{"compound": "HfMoTiC", "space_group": "P6₃mc", "method": "DFT-PBE", "DOS within ~0.2 eV of EF [states/eV per atom]": 1.153}
{"compound": "Cu₂CoMo", "space_group": "P4mm", "method": "DFT-PBEsol", "DOS within ~0.2 eV of EF [states/eV per atom]": 0.737, "Fermi-surface average of vF [10⁵ m/s]": 3.168, "GH [GPa]": 85.88, "E_Hill [GPa]": 226.4, "c11 [GPa]": 324.8, "c12 [GPa]": 135.5}
{"compound": "C15 NaPt2", "space_group": "Fd-3m", "method": "DFT-PBEsol", "remark": "doubtful", "DOS within ~0.2 eV of EF [states/eV per atom]": 0.402}
{"compound": "AgCu₂Ni", "space_group": "P4/mmm", "system": "same cell size and shape as NiCu₂Zn", "method": "DFT-PBEsol", "DOS within ~0.2 eV of EF [states/eV per atom]": 0.498, "largest single-site spin moment (m_max) [μB]": 0.000}
{"compound": "C15 LaPt2", "space_group": "Fd-3m", "method": "DFT-PBE", "DOS within ~0.2 eV of EF [states/eV per atom]": 0.371}
{"compound": "AlB2-type zirconium boride", "method": "DFT-PBEsol", "DOS within ~0.2 eV of EF [states/eV per atom]": 0.098, "ħω_p (directional average) [eV]": 4.459, "in-plane Drude plasma frequency [eV]": 4.530, "ωp ∥ c [eV]": 4.312, "orientationally averaged ρλ figure of merit [10⁻¹⁶ Ω m²]": 22.76, "basal-plane ρλ [10⁻¹⁶ Ω m²]": 22.04}
{"compound": "L1₁-ordered CuPt", "system": "biaxially strained by +2% in the (0001) plane", "method": "DFT-PBE", "remark": "doubtful", "DOS within ~0.2 eV of EF [states/eV per atom]": 0.490, "strain energy Es [meV atom⁻¹]": 10.53, "mean in-plane stress (negative in compression) [GPa]": 6.438}
{"compound": "TiRu3Ta2", "space_group": "P-3m1", "method": "DFT-PBEsol", "DOS within ~0.2 eV of EF [states/eV per atom]": 1.118, "c11 [GPa]": 343.9, "c12 [GPa]": 235.4, "c13 [GPa]": 198.7, "c33 [GPa]": 385.2, "c44 [GPa]": 25.68}
{"compound": "strontium digallide", "space_group": "P6/mmm", "method": "optB88-vdW", "DOS within ~0.2 eV of EF [states/eV per atom]": 0.435, "Fermi-surface average of vF [10⁵ m/s]": 5.315}
{"compound": "HfTiB2", "space_group": "P4/mmm", "method": "RPBE", "DOS within ~0.2 eV of EF [states/eV per atom]": 0.568, "Fermi-surface average of vF [10⁵ m/s]": 6.192}
{"compound": "Pt2Si", "space_group": "I4/mmm", "system": "-3% biaxial strain in the (001) plane", "method": "DFT-r2SCAN", "DOS within ~0.2 eV of EF [states/eV per atom]": 0.232, "Fermi-surface average of vF [10⁵ m/s]": 12.18, "ħω_p (directional average) [eV]": 8.007, "in-plane Drude plasma frequency [eV]": 6.960, "ωp ∥ c [eV]": 9.770, "orientationally averaged ρλ figure of merit [10⁻¹⁶ Ω m²]": 9.842}
{"compound": "sudburyite (PdSb)", "space_group": "P63/mmc", "method": "DFT-PBEsol", "DOS within ~0.2 eV of EF [states/eV per atom]": 0.454, "Fermi-surface average of vF [10⁵ m/s]": 8.140, "GH [GPa]": 34.86, "E_Hill [GPa]": 95.51, "c11 [GPa]": 159.2, "c12 [GPa]": 114.6}
{"compound": "beta-LiAl", "space_group": "Fd-3m", "system": "at 5 GPa", "method": "DFT-r2SCAN", "DOS within ~0.2 eV of EF [states/eV per atom]": 0.127, "ħω_p (directional average) [eV]": 2.531, "orientationally averaged ρλ figure of merit [10⁻¹⁶ Ω m²]": 40.35}
{"compound": "IrAg₃", "space_group": "P6̄m2", "method": "RPBE", "DOS within ~0.2 eV of EF [states/eV per atom]": 0.729, "Fermi-surface average of vF [10⁵ m/s]": 4.638}
{"compound": "fcc aluminium", "system": "biaxially strained by +0.75% in the (001) plane", "measured": "unstrained Al (Fm-3m): plasma energy = 14.98 eV, plasma energy = 14.9 eV, product of resistivity and mean free path = 7.6 10⁻¹⁶ Ω m² (single crystal, by Fuchs' model, residual resistivity against thickness)", "method": "DFT-PBEsol", "DOS within ~0.2 eV of EF [states/eV per atom]": 0.387, "Fermi-surface average of vF [10⁵ m/s]": 14.92, "ħω_p (directional average) [eV]": 12.47, "in-plane Drude plasma frequency [eV]": 12.53, "ωp ∥ c [eV]": 12.36, "orientationally averaged ρλ figure of merit [10⁻¹⁶ Ω m²]": 4.971}
{"compound": "Cu3Au-type Rh₃Hf", "system": "biaxially strained by -3.6% in the (001) plane", "method": "DFT-PBE", "DOS within ~0.2 eV of EF [states/eV per atom]": 0.858, "Fermi-surface average of vF [10⁵ m/s]": 4.511}